Computed values

We ran HSE06 on MgSbS<sub>2</sub>Br [C2/m] and found that its calculated direct gap E<sub>g</sub>^dir is 2.69 eV, its calculated band gap with SOC is 2.58 eV and its calculated lowest direct energy gap with spin–orbit effects is 2.64 eV.

We ran HSE06 on CoMo<sub>2</sub>Sb<sub>2</sub>O<sub>10</sub> [C2/c] and found that its calculated direct gap E<sub>g</sub>^dir is 2.99 eV and its calculated band gap with SOC is 2.95 eV.

When Nd4GaSbS9 [Aea2] is calculated with HSE06 (remark: 4f levels left out), the calculated direct gap E<sub>g</sub>^dir is 3.10 eV, the calculated band gap with SOC is 3.00 eV and the calculated lowest direct energy gap with spin–orbit effects is 3.05 eV.

When C9H16N2O3 [P-1] is calculated with HSE06, the calculated direct gap E<sub>g</sub>^dir is 5.44 eV and the calculated band gap with SOC is 5.35 eV.

When FeAuO<sub>4</sub> [I4<sub>1</sub>md] is calculated with HSE06, the calculated direct gap E<sub>g</sub>^dir is 1.87 eV and the calculated band gap with SOC is 1.63 eV.

We ran HSE06 on Sr<sub>3</sub>CaPo<sub>4</sub> [Cmmm] and found that its calculated direct gap E<sub>g</sub>^dir is 2.16 eV, its calculated band gap with SOC is 1.32 eV and its calculated lowest direct energy gap with spin–orbit effects is 1.32 eV.

When SrInIrO<sub>6</sub> [P-31c] is calculated with HSE06, the calculated direct gap E<sub>g</sub>^dir is 0.90 eV.

When U<sub>2</sub>H<sub>2</sub>BrCl<sub>3</sub> [P3m1] is calculated with HSE06, the calculated direct gap E<sub>g</sub>^dir is 2.37 eV.

When Na2BiInCl6 [R3] is calculated with HSE06, the calculated direct gap E<sub>g</sub>^dir is 3.89 eV, the calculated band gap with SOC is 2.67 eV and the calculated lowest direct energy gap with spin–orbit effects is 2.69 eV.

We ran HSE06 on CaAg<sub>2</sub>CuF<sub>6</sub> [P2<sub>1</sub>/c] and found that its calculated direct gap E<sub>g</sub>^dir is 4.09 eV.

When Li<sub>2</sub>MnCl<sub>4</sub> [Imma] is calculated with HSE06, the calculated direct gap E<sub>g</sub>^dir is 5.19 eV.

When BaAcF<sub>5</sub> [C2/c] is calculated with HSE06, the calculated direct gap E<sub>g</sub>^dir is 8.71 eV, the calculated band gap with SOC is 8.53 eV and the calculated lowest direct energy gap with spin–orbit effects is 8.53 eV.

When BiCoO(PO<sub>4</sub>) [P2<sub>1</sub>/c] is calculated with HSE06, the calculated direct gap E<sub>g</sub>^dir is 4.59 eV and the calculated band gap with SOC is 4.18 eV.

When Sr<sub>2</sub>SiSe<sub>4</sub> [P2<sub>1</sub>/m] is calculated with HSE06, the calculated direct gap E<sub>g</sub>^dir is 3.18 eV and the calculated band gap with SOC is 3.07 eV.

We ran HSE06 on Cs<sub>3</sub>NbCl<sub>7</sub> [P4/mbm] and found that its calculated direct gap E<sub>g</sub>^dir is 1.58 eV.

We ran HSE06 on In<sub>2</sub>Nb<sub>6</sub>VCl<sub>18</sub> [R-3] and found that its calculated direct gap E<sub>g</sub>^dir is 1.23 eV.

We ran HSE06 on Cs2InVBr6 [Fm-3m] and found that its calculated direct gap E<sub>g</sub>^dir is 1.37 eV.

We ran HSE06 on RaPuO<sub>4</sub>(OH)·H<sub>2</sub>O [P-1] and found that its calculated direct gap E<sub>g</sub>^dir is 3.64 eV.

As measured, Cu3SbSe3 (Pnma) has an optical gap of 0.95 eV (roughly, from a Tauc plot for an indirect gap, at room temperature, by optical absorption, on a powder). We ran HSE06 on bytízite (Cu<sub>3</sub>SbSe<sub>3</sub>) and found that its calculated direct gap E<sub>g</sub>^dir is 1.52 eV, its calculated band gap with SOC is 1.27 eV and its calculated lowest direct energy gap with spin–orbit effects is 1.47 eV.

We ran HSE06 on InCrO<sub>4</sub>F [C2/m] and found that its calculated direct gap E<sub>g</sub>^dir is 3.93 eV and its calculated band gap with SOC is 3.82 eV.

When TlFeBr3 [Pnma] is calculated with r2SCAN+U+rVV10, the calculated direct gap E<sub>g</sub>^dir is 2.94 eV and the calculated band gap with SOC is 2.57 eV.

When KTl<sub>3</sub>Sb<sub>2</sub>Se<sub>6</sub> [C2/m] is calculated with r2SCAN+rVV10, the calculated direct gap E<sub>g</sub>^dir is 0.45 eV and the calculated band gap with SOC is 0.17 eV.

When Rb<sub>3</sub>PtH<sub>5</sub> [P4/mbm] is calculated with GW (G0W0@r2SCAN), the calculated direct gap E<sub>g</sub>^dir is 5.70 eV, the Z(VBM) is 0.78, the quasi-particle pole strength at the conduction band bottom is 0.84, the calculated band gap with SOC is 5.12 eV and the calculated lowest direct energy gap with spin–orbit effects is 5.49 eV.

When K<sub>4</sub>U<sub>3</sub>O<sub>8</sub>(AsO<sub>4</sub>)<sub>2</sub> [P2<sub>1</sub>/c] is calculated with HSE06, the calculated direct gap E<sub>g</sub>^dir is 4.00 eV, the calculated band gap with SOC is 3.58 eV and the calculated lowest direct energy gap with spin–orbit effects is 3.62 eV.